Calculated properties

WC run on CeNbO4 (I41/a) finished: calculated bandgap energy = 0.0 eV [measured: CeNbO4 (monoclinic fergusonite, C2/c): band gap = 3.25 eV (powder, 300 K, diffuse reflectance)]
r2SCAN run on orthorhombic LiLaRhSi2 (F222) finished: bulk modulus = 105 GPa
r2SCAN run on cubic K2NaCrH6(110) (Fm-3m), 8.5-Å-thick slab finished: calculated bandgap energy = 2.4 eV
optPBE-vdW run on NdY3S6 (P21/m), (001) surface, 10.6 Å film (remark: doubtful: it includes the strain energy of another functional's geometry) finished: surface energy γ = 1.0 J m-2
TM run on Ba3Ag2Au2In2 (Cm) finished: density of states within about 0.4 eV of the Fermi energy = 0.668 states/eV per atom
r2SCAN+rVV10 run on tetragonal Na2MnSnSe4 (I-4), neutral vacant Na site (site 2 of 2), periodic cell with 32 atoms finished: calculated maximum gap around the Fermi energy = 1.597 eV, calculated electronic gap between occupied and empty levels = 0.000 eV
r2SCAN run on monoclinic Ni5Al2Ge (C2/m) (remark: doubtful: the average over energy may be far from the value at the Fermi level itself, and can even change the other way) finished: density of states within about 0.4 eV of the Fermi energy = 0.547 states/eV per atom
HSEsol run on monoclinic InSbS (C2/m), two-dimensional (2D) nanosheet, 1L finished: calculated Eg^dir = 2.447 eV
HSE06 run on NbMo2Si6 (C222), neutral Nb-on-Mo antisite, 36-atom cell, from the pure elements (remark: doubtful: it includes the strain energy of another functional's geometry) finished: defect formation enthalpy ΔHf = -0.4 eV
SOGGA run on tetragonal Ti3RuPd4 (P4/mmm), neutral antisite Ti on the Ru sublattice, relative to the pure elements, supercell of 32 atoms (remark: doubtful: it includes the strain energy of another functional's geometry) finished: defect formation enthalpy ΔHf = 1.1 eV
PBEsol run on Ru2AgNi3 (Pm) finished: magnetic moment = 0.3 Bohr magnetons per atom
LDA run on ZrTiCoPd, film with its surfaces parallel to the (110) planes, thickness t ≈ 8 Å (ordered-cell indices), Ir substitution at the outermost Co sites finished: density of states within about 0.2 eV of the Fermi energy = 0.861 states/eV per atom
OFR2 run on tetragonal Y2RhSi2 (P4/mbm) (remark: doubtful: it includes the strain energy of another functional's geometry) finished: E_form = -0.9 eV per atom
LDA run on monoclinic NiAl2(100) (C2/m), 6.4-Å-thick slab finished: surface energy γ = 1.3 J m-2
LDA run on monoclinic HPbSeBr (C2/m), neutral vacant Pb site, periodic cell with 24 atoms finished: calculated maximum gap around the Fermi energy = 1.685 eV, calculated electronic gap between occupied and empty levels = 1.685 eV
PBEsol run on orthorhombic PtPd2Ni5 (Pmm2), neutral vacant Ni site (site 4 of 5), relative to the pure elements, supercell of 32 atoms finished: defect formation enthalpy ΔHf = 1.2 eV
LDA run on orthorhombic ordered In0.4Ga0.6P0.2As0.8(100) (Imm2), 8.2-Å-thick slab finished: ionization potential = 5.1 eV
PET-MAD-S 1.6+D3(BJ) (machine-learned potential) run on tetragonal ordered GaP0.125As0.875 (I-42m), Ge on the Ga site (next to 3 As and 1 P), 1-in-16 replacement finished: energy of substitution = 1.0 eV
TM run on In3Al2N5 (R-3m), neutral In vacancy (site 1 of 2), 40-atom cell, from the pure elements (remark: doubtful: it includes the strain energy of another functional's geometry) finished: defect formation enthalpy ΔHf = 4.2 eV
LDA run on tetragonal MgY2Ga2 (P4/mbm) finished: density of states within about 0.2 eV of the Fermi energy = 0.740 states/eV per atom
LDA run on tetragonal Sr2SnSb2 (P4/mbm) (remark: doubtful) finished: density of states within about 0.2 eV of the Fermi energy = 0.572 states/eV per atom
HSE06 run on orthorhombic CsH2I (Pmmn) finished: calculated bandgap energy = 5.6 eV
PET-OMAD-S (machine-learned potential) run on rhombohedral Nb3PdS6 (R-3) finished: lowest zone-centre optic mode frequency (negative when imaginary) = -47.69 cm-1
vdW-DF3-opt2 run on monoclinic Ir3Rh5Sn4 (Pm) (remark: doubtful: it includes the strain energy of another functional's geometry) finished: E_form = -0.2 eV per atom
r2SCAN run on tetragonal Re4FeSi3 (I4/mcm) finished: magnetic moment = 0.3 Bohr magnetons per atom
BLYP run on tetragonal Ag2ZnBr4 (P-42m) finished: hole effective mass (harmonic mean over directions) = 0.982 m_0, G_VRH = 4.57 GPa, E_VRH = 12.67 GPa, c11 = 22.75 GPa, c12 = 13.91 GPa, c13 = 18.10 GPa
PBEsol run on monoclinic TaIrO4 (C2/m), neutral vacant Ta site, relative to the pure elements, supercell of 48 atoms (remark: doubtful) finished: defect formation enthalpy ΔHf = 9.1 eV
r2SCAN+SOC run on β-MoGe2 (I4/mmm) finished: density of states within about 0.4 eV of the Fermi energy = 0.200 states/eV per atom
HSE06 run on MgSc2Au4In (R-3m), neutral In-on-Au antisite (next to 6 Au, 1 In, 3 Mg and 4 Sc), 32-atom cell finished: density of states within about 0.4 eV of the Fermi energy = 0.379 states/eV per atom
r2SCAN run on monoclinic ordered CdS0.25Se0.75(010) (C2/m), 9.8-Å-thick slab finished: surface energy γ = 0.7 J m-2
PBEsol run on tetragonal Ti3Au4Al(100) (I4/mmm), 8.8-Å-thick slab finished: magnetic moment = 0.2 Bohr magnetons per atom
r2SCAN run on tetragonal RbK2PtO4(100) (I-4m2), 12.7-Å-thick slab finished: average nearest-neighbour interatomic distance = 2.184 angstrom, height difference between the highest and lowest nuclei in the film = 11.62 angstrom, min. internuclear distance = 1.838 angstrom